First-principles data

Calculations on TiReTe4 in P-6m2 (under an applied pressure of 0.5 GPa) with rVV10 yield a magnetization M of 0.04 Bohr magnetons per atom.

Calculations on Mn3ZnF8 in P-42m (uniaxial ε_[001] = +2.4%, ε_⊥ = 0) with PBEsol yield a magnetization M of 0.42 Bohr magnetons per atom.

With PBEsol, we obtain for Heusler VNi2Sn (remark: not the ground state) a magnetization M of 0.15 Bohr magnetons per atom.

With PBEsol, we obtain for MnCoPdNi in Pmm2 (under biaxial strain of +2% in the (010) plane) a magnetization M of 1.55 Bohr magnetons per atom.

Calculations on VWO5 in Pmn21 (under biaxial strain of -1.2% in the (001) plane) with r2SCAN yield a magnetization M of 0.14 Bohr magnetons per atom.

Calculations on MgNiTi2O6 in R3 (at 2.5 GPa) with PBEsol yield a magnetization M of 0.20 Bohr magnetons per atom.

With PBE, we obtain for VWSe2Te2 in P-6m2 (with the lattice vectors of TaWSe2Te2) a magnetization M of 0.16 Bohr magnetons per atom.

Calculations on Na2Ni2O3 in P21/c with r2SCAN yield a magnetization M of 0.00 Bohr magnetons per atom.

Calculations on VSn2Se6 in P-3m1 with PBEsol yield a magnetization M of 0.13 Bohr magnetons per atom.

Calculations on NbVSe2Te2 in P-6m2 (under an applied pressure of 3 GPa) with PBE+D3(BJ) yield a magnetization M of 0.11 Bohr magnetons per atom.

With PBEsol, we obtain for Fe6CoPt in P4/mmm (+1.6% biaxial strain in the (100) plane, other dimensions held) a magnetization M of 2.28 Bohr magnetons per atom.

Calculations on Na2CoNiO4 in P-3m1 with PBEsol yield a magnetization M of 0.13 Bohr magnetons per atom.

With PBEsol, we obtain for Fe2CoPd in Cmcm a magnetization M of 1.83 Bohr magnetons per atom.

Calculations on La2MnSb4 in P-4m2 with LDA yield a magnetization M of 0.00 Bohr magnetons per atom.

With PBE, we obtain for TaV2MoSe6 in R3 (+1.5% biaxial strain in the (0001) plane) (remark: doubtful: the smearing may have much effect on the result) a magnetization M of 0.28 Bohr magnetons per atom.

Calculations on FePdCo2 in I4/mmm with PBEsol yield a magnetization M of 1.60 Bohr magnetons per atom.

Calculations on Cu2MnSnS4 in Fmm2 with r2SCAN yield a magnetization M of 0.00 Bohr magnetons per atom. When Cu2MnSnS4 (I-42m) is measured, the saturation moment per atom is 0.5875 μB (in a saturating field, 1.4 K, vibrating-sample magnetometry).

With PBEsol, we obtain for Fe3PdPtNi in P4mm (with the lattice vectors of Fe3CoPtNi) a magnetization M of 1.62 Bohr magnetons per atom.

With PBEsol, we obtain for spinel CdCr2O4 in Fd-3m (FM) a magnetization M of 0.86 Bohr magnetons per atom.

Calculations on ReCu2Cl6 in R-3 with r2SCAN+rVV10 (remark: not the ground state) yield a magnetization M of 0.33 Bohr magnetons per atom.

Calculations on La2FeAlO6 in P4/mmm (under an applied pressure of 10 GPa) with PBEsol (remark: doubtful) yield a magnetization M of 0.23 Bohr magnetons per atom.

With HSE06@PBE, we obtain for Ba2LaRuO6 in R-3 a magnetization M of 0.30 Bohr magnetons per atom.

Calculations on Rb2AuVF8 in Immm with r2SCAN yield a magnetization M of 0.17 Bohr magnetons per atom.

Calculations on full-Heusler MnCo2Sb with PW91 yield a magnetization M of 1.50 Bohr magnetons per atom.

With r2SCAN, we obtain for Li2Fe2B2O7 in P-31c a magnetization M of 0.00 Bohr magnetons per atom.

With WC, we obtain for Fe3Co2Pd in P-3m1 a magnetization M of 2.03 Bohr magnetons per atom.

Calculations on CuZr in Pm-3m (under biaxial strain of +3% in the (111) plane) with LDA (VWN) yield a magnetization M of 0.00 Bohr magnetons per atom.

With BLYP, we obtain for PtPdNi2 in C2/m (+2% strain applied along the [100] axis) a magnetization M of 0.53 Bohr magnetons per atom.

With PBE, we obtain for L10 NiFe in P4/mmm (-2% biaxial strain in the (001) plane) a magnetization M of 1.65 Bohr magnetons per atom. Experimentally, unstrained Fe0.5Ni0.5 (alloy, Fm-3m) has a saturation moment per atom of 1.69 μB (experimental value quoted from Swartzendruber et al.).

With PBEsol, we obtain for Mn4Co4CN in P4/mmm (under an applied pressure of 1.5 GPa) a magnetization M of 1.37 Bohr magnetons per atom.

Calculations on LiLaVO4 in P4/nmm (AFM, alternating (100) planes) with r2SCAN+rVV10 yield a magnetization M of 0.00 Bohr magnetons per atom.

Calculations on orthorhombic LaMnO3 (under biaxial strain of -0.8% in the (001) plane) with r2SCAN yield a magnetization M of 0.80 Bohr magnetons per atom.